[GFN1-xTB (tight binding)] gamma-Ti3O5 (C2/c), -3.6% uniaxial strain along [100]: computed E_g = 0.00 eV [experiment: unstrained Ti3O5 (C2/m): band gap 0.3 eV (single crystal, 295 K, onset of optical conductivity from polarized reflectivity)]
[B3LYP] tetragonal Mg2Ge5ZnO8 (P4mm), under 2 GPa pressure: computed E_g = 1.83 eV